SrCo2Ge2 (I4/mmm): calculated and measured properties

Lattice constant a. Calculations give 3.975 Å with PBEsol and 3.987 Å with r²SCAN. Experiment gives 4.075 Å (polycrystal, powder X-ray diffraction).

Lattice constant c. Calculations give 10.98 Å with r²SCAN and 10.71 Å with PBEsol. In the lab it is 10.681 Å (polycrystal, powder X-ray diffraction) and 10.65 Å.